{"formula": "Cd2MgS3", "sg": "No. 36", "xc": "PET-OMAD-S+D3(BJ) (machine-learned potential)", "formation energy [eV per atom]": -0.94}
{"formula": "Ti3Nb2Ru5", "sg": "P4/mmm", "xc": "HSE06", "remark": "doubtful: it includes the strain energy of another functional's geometry", "formation energy [eV per atom]": -0.75}
{"formula": "Sn3Zr2S7Se3", "sg": "No. 8", "xc": "r2SCAN+rVV10", "remark": "doubtful: it includes the strain energy of another functional's geometry", "formation energy [eV per atom]": -1.01}
{"formula": "ordered Sn0.5Si0.375Ge0.125", "sg": "No. 156", "xc": "MACE-MPA-0 (machine-learned potential)", "formation energy [eV per atom]": 0.11}
{"formula": "Al5Cu4Rh", "sg": "No. 83", "xc": "r2SCAN", "formation energy [eV per atom]": -0.43}
{"formula": "tetragonal strontium tungsten oxide", "xc": "r2SCAN", "formation energy [eV per atom]": -2.89, "measured": "formation enthalpy -1639 kJ/mol (298 K, Barin's thermochemical tables)"}
{"formula": "Rh2Al5", "sg": "P63/mmc", "xc": "r2SCAN", "formation energy [eV per atom]": -0.80}
{"formula": "Cs2CuMnI6", "sg": "I4/mmm", "xc": "r2SCAN", "formation energy [eV per atom]": -1.15}
{"formula": "AuRb2K3O2Te", "sg": "No. 115", "xc": "r2SCAN", "formation energy [eV per atom]": -1.19}
{"formula": "Ag3CuNi6Ca2", "sg": "No. 44", "xc": "PET-OMat-S (machine-learned potential)", "formation energy [eV per atom]": -0.04}
{"formula": "Mn4RhAu3Sb4", "sg": "P-43m", "xc": "PBEsol", "formation energy [eV per atom]": -0.01}
{"formula": "As2S5 (diarsenic pentasulfide)", "sg": "No. 43", "xc": "HSE06", "formation energy [eV per atom]": -0.09, "measured": "As2S5 (amorphous): formation enthalpy -34.76 kcal/mol, or -0.2153 eV/atom (298 K)"}